First-principles data

Task: estimate the r2SCAN result for Mg₆N₂Te₃ (space group I4/mmm).
Answer: theoretical band gap 1.91 eV

Task: estimate the HSE06+D3 result for alpha-SnO (space group P4/nmm).
Answer: theoretical band gap 0.00 eV
As measured, it has a band gap of 0.7 eV.

Q: What does HSE06 give for Li₄CuCl₅ (space group I4/mmm)?
A: The theoretical band gap is 3.47 eV.

Task: estimate the HSE06 result for Na4BaBi2 (space group R-3m).
Answer: theoretical band gap 0.61 eV

Task: estimate the HSE06 result for LiSbS₂ (space group P4₁2₁2).
Answer: theoretical band gap 0.95 eV

Q: What does r2SCAN give for LiMgVO4 (space group Cmcm)?
A: The theoretical band gap is 3.80 eV.
Measurements on LiMgVO4 (Cmcm) find a band gap of 3.43 eV (powder, UV-Vis diffuse reflectance).

Task: estimate the DD-r²SCANH with spin-orbit coupling result for Lu3GaO6 (space group Cmc21).
Answer: theoretical band gap 6.25 eV

Q: What does HSE06 give for HgSi2O4 (space group Imma)?
A: The theoretical band gap is 3.45 eV.

Task: estimate the HSE06 result for AgCu₂VTe₄ (space group P4̄2m).
Answer: theoretical band gap 1.09 eV

Q: What does HSE06 give for Ga₂Se₅ (space group P2₁)?
A: The theoretical band gap is 1.87 eV.

Q: What does HSE06 give for GaBr₃Cl₆ (space group R32)?
A: The theoretical band gap is 2.80 eV.

Task: estimate the r2SCAN result for LaMg₂Si₂H (space group P4/mmm).
Answer: theoretical band gap 0.00 eV

Task: estimate the r2SCAN result for Ga₄GeS₄ (space group I4̄).
Answer: theoretical band gap 2.30 eV

Task: estimate the HSE06 result for Sn2ClF3 (space group Cmcm).
Answer: theoretical band gap 3.71 eV

Q: What does G0W0 with spin-orbit coupling give for In₄S₃ (space group Pnnm)?
A: The theoretical band gap is 1.34 eV.

Q: What does G0W0 with spin-orbit coupling give for Cs₂BiH (space group Pnma)?
A: The theoretical band gap is 1.66 eV.

Q: What does r²SCAN+D4 give for silica (space group I4̄2d)?
A: The theoretical band gap is 6.66 eV.
As measured, SiO2 (amorphous) has a band gap of 8.8 eV (photoconductivity threshold taken as the gap).

Q: What does r2SCAN give for LiGeAsTe (space group Pca2₁)?
A: The theoretical band gap is 1.18 eV.

Q: What does HSE06 give for Ag3TeS3I (space group R3m)?
A: The theoretical band gap is 1.86 eV.

Q: What does HSE06 give for Li₂PbSiO₄ (space group Pmn2₁)?
A: The theoretical band gap is 4.60 eV.

Q: What does r2SCAN give for La₃InO₆ (space group Cmc2₁)?
A: The theoretical band gap is 3.29 eV.

Q: What does HSE06 give for ilmenite cadmium titanate (space group R3̄)?
A: The theoretical band gap is 4.69 eV.
When CdTiO3 (R-3) is measured, the band gap is 3.98 eV (film, 125.07 nm, UV-Vis transmission).

Q: What does r2SCAN give for SrAl2H2 (space group P-3m1)?
A: The theoretical band gap is 0.00 eV.

Task: estimate the r²SCAN+U result for lead nickelate (space group R3c).
Answer: theoretical band gap 0.34 eV

Task: estimate the DD-r²SCANH with spin-orbit coupling result for ScTe₂O₅Cl (space group P1̄).
Answer: theoretical band gap 4.47 eV

Q: What does HSE06 give for KWB₃O₈ (space group P1)?
A: The theoretical band gap is 4.33 eV.

Task: estimate the HSE06 result for NbBr₂Cl₃ (space group C2/m).
Answer: theoretical band gap 2.68 eV

Q: What does PBEsol give for ErSc3O6 (space group Ibca) (remark: 4f levels left out)?
A: The theoretical band gap is 3.99 eV.

Task: estimate the HSE06 result for K₅V₃F₂₀ (space group P1̄).
Answer: theoretical band gap 3.69 eV

Q: What does HSE06 give for NaAl(CO3)2 (space group R-3)?
A: The theoretical band gap is 6.85 eV.

Task: estimate the GW (G₀W₀@r²SCAN) result for potassium azide (space group C2/m) (start: r²SCAN).
Answer: theoretical band gap 7.72 eV

Q: What does r2SCAN give for scandium monocarbide (space group Immm)?
A: The theoretical band gap is 0.00 eV.
When ScC (Fm-3m) is measured, the band gap is 0 eV (a metal, no gap).